DFT results

Rb2GeClI3 [Immm] by vdW-DF2 -> average volume per atom 44 Å3/atom
InPd4BiSb2 [Imm2] by DFT-PBEsol -> average volume per atom 20 Å3/atom
AgCuIn2Te4 [I-42m] by PET-OMat-S (machine-learned potential) -> average volume per atom 33 Å3/atom
Sn3SSe5 [P31m] by r2SCAN+rVV10 -> average volume per atom 26 Å3/atom
zinc-blende aluminum antimonide by DFT-PBEsol -> average volume per atom 29 Å3/atom; vs measured: volume = 28.86 Å³/atom (diffraction)
SnGe2 [Imma] by DFT-r2SCAN -> average volume per atom 27 Å3/atom
Ru2Cu7PtAl4 [Amm2] by MACE-MPA-0 (machine-learned potential) -> average volume per atom 13 Å3/atom
NiCu3Al [R3m] by DFT-PBEsol -> average volume per atom 12 Å3/atom
Ca2Pb3As3O12Cl [P63/m] by DFT-r2SCAN -> average volume per atom 15 Å3/atom; vs measured: volume = 15.23 Å³/atom (diffraction)
CsRb2I3Br6 [C2/m] by DFT-HSE06 -> average volume per atom 41 Å3/atom
FePdNi3 [P-1] by DFT-r2SCAN -> average volume per atom 12 Å3/atom
Pd2Se3S [P-3m1] by rVV10 -> average volume per atom 20 Å3/atom
Na2Lu2S3O [C2] by DFT-r2SCAN (remark: doubtful: the cell's symmetry or starting geometry may have kept it from a lower structure) -> average volume per atom 19 Å3/atom
Mg2RuAl [Cmcm] by DFT-PBEsol -> average volume per atom 17 Å3/atom
V2TiMoO8 [Immm] by CHGNet 0.3.0 (machine-learned potential) -> average volume per atom 11 Å3/atom
YClBr2 [C2/m] by PET-OMat-S+D3(BJ) (machine-learned potential) -> average volume per atom 33 Å3/atom